First-principles data

1. monoclinic K2NaLiPbO4 [Cm]: PBEsol V/N 15.1 Å³/atom
2. tetragonal Fe6PtNi [P4/mmm], P4/mmm order with 67% unlike pairs: r2SCAN V/N 12.3 Å³/atom
3. monoclinic C12H10S2 [P21/c]: HSE06+D3 computed min. direct gap 3.007 eV
4. tetragonal EuNiSnGe2 [I4mm]: r2SCAN DOS near EF (about ±0.2 eV) 0.503 states/eV per atom, spin polarization around the Fermi energy 36.85 %, largest local magnetic moment (spin contribution) 6.481 μB
5. orthorhombic ordered Cs0.75Na0.25Se [Immm]: SevenNet-l3i5 (machine-learned potential) V/N 41.4 Å³/atom
6. cubic Ti6IrBi [Pm-3], at 3 GPa: r2SCAN V/N 16.6 Å³/atom
7. CrFe3 [R-3m]: PBEsol net spin moment 1.41 μB/atom
8. orthorhombic CoPdNi3 [Imm2]: EAM (force field) B0 160 GPa
9. 2H-copper aluminum oxide, +2.4% uniaxial strain along [11-20]: HSE06 computed E_gap 3.46 eV
10. tetragonal Hf7Ru [I4/mmm]: LDA (VWN) DOS near EF (about ±0.2 eV) 1.358 states/eV per atom
11. tetragonal Nb3WFe2 [P4/mmm], spins alternating (100) planes: r2SCAN crystal density 10.32 g/cm^3, average nearest-neighbor distance ⟨dNN⟩ 2.704 Å
12. RbMgCrF6 [P312]: PBEsol (remark: without LO-TO splitting) highest phonon wavenumber at q = 0 (without LO–TO splitting) 545 1/cm
13. monoclinic Ag2CdSnSe2Te2 [C2]: PBEsol V/N 29.9 Å³/atom
14. monoclinic Al2Si2O7 [P21/m]: PBEsol formation energy per atom -2.86 eV atom⁻¹; vs lab value: Al2Si2O7 (metakaolinite): formation enthalpy -792.7 kcal/mol (298 K)
15. Ta3HgN [Cmcm]: MACE-MPA-0 (machine-learned potential) lowest optical phonon frequency at Γ (imaginary shown as negative) 42.15 1/cm
16. hexagonal BaMgAu [P-62m], -1.5% uniaxial strain along [11-20]: PBEsol (remark: doubtful: the cells may differ in a second way, such as a distortion that only some of them made, so their differences needn't come from the stated change) DOS near EF (about ±0.2 eV) 0.758 states/eV per atom
17. cubic ScPb2TaO6 [Fm-3m]: HSE06 computed E_gap 3.67 eV
18. Ti2ZnGa3 [Cmmm], -1.5% uniaxial strain along [100]: r2SCAN lattice constant a 3.736 Å, unit-cell edge length b 12.13 Å, unit-cell parameter c 3.990 Å, crystal density 6.800 g/cm^3, average nearest-neighbor distance ⟨dNN⟩ 2.675 Å, shortest center-to-vertex distance in the Ti coordination polyhedron 2.678 Å
19. EuAu [Cmcm], +1.6% biaxial strain in the (001) plane: PET-OMat-S (machine-learned potential) V/N 28.3 Å³/atom
20. monoclinic CoCu5 [P2/m]: EAM (force field) shear modulus (VRH average) 52.46 GPa, polycrystalline Young's modulus (Hill) 139.2 GPa, Voigt-Reuss-Hill Poisson ratio ν_VRH 0.326, longitudinal wave velocity of the polycrystalline aggregate 4.781 km s⁻¹, vt (polycrystal) 2.428 km s⁻¹, Debye temperature from elastic constants 356.7 K
21. tetragonal Fe5B2Si [I4/mcm], at 6 GPa: PBEsol+DMFT largest local d moment surviving at long times in the paramagnet 0.827 μB, maximum equal-time d-shell moment 1.889 μB, quasiparticle mass enhancement factor m*/mb 2.111
22. trigonal Zr2TiS4Se2 [P3m1], +1% uniaxial strain along [11-20]: TASK computed E_gap 0.40 eV
23. chalcopyrite silver gallium sulfide [I-42d], +0.8% biaxial strain in the (100) plane: PBEsol computed min. direct gap 0.933 eV; vs lab value: unstrained AgGaS2 (I-42d): band gap 2.7 eV (77 K, photoluminescence excitation)
24. thoreaulite (Ta2SnO6): HSE06 V/N 13.0 Å³/atom; vs lab value: Ta2SnO6 (Cc): volume 12.85 Å³/atom (diffraction)